Calculated properties

compound; space group; method; remark; result; experiment
Bi2CuO6; I4/m; r2SCAN; the magnetic order is undecided; "maximum magnetic moment on an individual atom 0.70 Bohr magnetons; spontaneous magnetization 0.00 T; ferromagnetic stabilization energy relative to the lowest competing magnetic order -1 meV per magnetic atom"; -
GaThO; R-3m; PBEsol; the magnetic order is undecided; "maximum magnetic moment on an individual atom 0.05 Bohr magnetons; spontaneous magnetization 0.05 T; absolute value of the spin polarization at EF 45 %"; -
Ba7Sr16MgFe16N32; P1; r2SCAN; -; "maximum magnetic moment on an individual atom 1.78 Bohr magnetons; spontaneous magnetization 0.00 T"; -
PdIr2O6; P42/mnm; r2SCAN; the magnetic order is undecided; "maximum magnetic moment on an individual atom 0.29 Bohr magnetons; spontaneous magnetization 0.12 T; absolute value of the spin polarization at EF 37 %; ferromagnetic stabilization energy relative to the lowest competing magnetic order 0.0 meV per magnetic atom"; -
CuOsO4; P2/c; r2SCAN; -; "maximum magnetic moment on an individual atom 0.55 Bohr magnetons; spontaneous magnetization 0.18 T; absolute value of the spin polarization at EF 70 %"; -
Co2Mn4O11; C2/c; r²SCAN+U; -; "maximum magnetic moment on an individual atom 2.54 Bohr magnetons; spontaneous magnetization 0.00 T; ferromagnetic stabilization energy relative to the lowest competing magnetic order -19 meV per magnetic atom"; -
W2O5; C2/c; r²SCAN+U; -; "maximum magnetic moment on an individual atom 0.38 Bohr magnetons; spontaneous magnetization 0.00 T; ferromagnetic stabilization energy relative to the lowest competing magnetic order -4 meV per magnetic atom"; -
MnCoNiGe; F-43m; r2SCAN; -; "maximum magnetic moment on an individual atom 3.64 Bohr magnetons; spontaneous magnetization 1.44 T; absolute value of the spin polarization at EF 36 %; ferromagnetic stabilization energy relative to the lowest competing magnetic order 106 meV per magnetic atom"; MnCoNiGe (alloy, Fm-3m): saturation moment per atom = 1.025 μB (5 K, magnetisation isotherm to 50 kOe)
AlVO3; R-3; r²SCAN+U+rVV10; the magnetic order is undecided; "maximum magnetic moment on an individual atom 1.48 Bohr magnetons; spontaneous magnetization 0.00 T"; -
V47CrGa15BC16; Pm; r2SCAN; -; "maximum magnetic moment on an individual atom 1.53 Bohr magnetons; spontaneous magnetization 0.00 T; absolute value of the spin polarization at EF 5 %"; -
K3Sr5Ge4Ta4O24; P-6m2; r2SCAN; the magnetic order is undecided; "maximum magnetic moment on an individual atom 0.10 Bohr magnetons; spontaneous magnetization 0.02 T; absolute value of the spin polarization at EF 92 %"; -
Sr2CoRuO6; C2/m; r2SCAN; -; "maximum magnetic moment on an individual atom 2.83 Bohr magnetons; spontaneous magnetization 0.00 T; ferromagnetic stabilization energy relative to the lowest competing magnetic order -80 meV per magnetic atom"; -
Cu3TaTe4; P3m1; r²SCAN+rVV10; the magnetic order is undecided; "maximum magnetic moment on an individual atom 0.32 Bohr magnetons; spontaneous magnetization 0.03 T; absolute value of the spin polarization at EF 4 %; ferromagnetic stabilization energy relative to the lowest competing magnetic order 0.0 meV per magnetic atom"; -
Ni8CoGe7Te8O48; P312; r²SCAN+U; the magnetic order is undecided; "maximum magnetic moment on an individual atom 1.76 Bohr magnetons; spontaneous magnetization 0.14 T; ferromagnetic stabilization energy relative to the lowest competing magnetic order -2 meV per magnetic atom"; -
Th2CoGe2; C2/m; r2SCAN; -; "maximum magnetic moment on an individual atom 1.03 Bohr magnetons; spontaneous magnetization 0.00 T; absolute value of the spin polarization at EF 0.00 %; ferromagnetic stabilization energy relative to the lowest competing magnetic order -36 meV per magnetic atom"; -
Ba2Nb4O7; I4/mmm; r2SCAN; the magnetic order is undecided; "maximum magnetic moment on an individual atom 0.17 Bohr magnetons; spontaneous magnetization 0.02 T; absolute value of the spin polarization at EF 62 %; ferromagnetic stabilization energy relative to the lowest competing magnetic order 0.0 meV per magnetic atom"; -
TaSi2P2SeS; Pnma; r2SCAN; -; "maximum magnetic moment on an individual atom 0.36 Bohr magnetons; spontaneous magnetization 0.00 T; ferromagnetic stabilization energy relative to the lowest competing magnetic order -16 meV per magnetic atom"; -
Gd7Cu16TaO32; C2; r²SCAN+U; the magnetic order is undecided; "maximum magnetic moment on an individual atom 6.89 Bohr magnetons; spontaneous magnetization 1.12 T; ferromagnetic stabilization energy relative to the lowest competing magnetic order 0.0 meV per magnetic atom"; -
K2Li3MnO4; I4_1/acd; r²SCAN+U; -; "maximum magnetic moment on an individual atom 3.13 Bohr magnetons; spontaneous magnetization 0.00 T; ferromagnetic stabilization energy relative to the lowest competing magnetic order -6 meV per magnetic atom"; -
Ti2W; I4/mmm; r2SCAN; -; "maximum magnetic moment on an individual atom 0.40 Bohr magnetons; spontaneous magnetization 0.25 T; absolute value of the spin polarization at EF 20 %; ferromagnetic stabilization energy relative to the lowest competing magnetic order 8 meV per magnetic atom"; -
Ca2Ti5O9; P1; r²SCAN+U; -; "maximum magnetic moment on an individual atom 1.06 Bohr magnetons; spontaneous magnetization 0.00 T; ferromagnetic stabilization energy relative to the lowest competing magnetic order -111 meV per magnetic atom"; -
Ni8RhGa; Cmmm; PBEsol; -; "maximum magnetic moment on an individual atom 0.65 Bohr magnetons; spontaneous magnetization 0.49 T; absolute value of the spin polarization at EF 66 %; ferromagnetic stabilization energy relative to the lowest competing magnetic order 6 meV per magnetic atom"; -
Ca2RuNbO6; P21/c; r2SCAN; -; "maximum magnetic moment on an individual atom 0.63 Bohr magnetons; spontaneous magnetization 0.10 T; ferromagnetic stabilization energy relative to the lowest competing magnetic order 13 meV per magnetic atom"; -
Ag16Cd7TcSi8Te8Se24; Cm; r²SCAN+rVV10; -; "maximum magnetic moment on an individual atom 3.26 Bohr magnetons; spontaneous magnetization 0.00 T; ferromagnetic stabilization energy relative to the lowest competing magnetic order -2 meV per magnetic atom"; -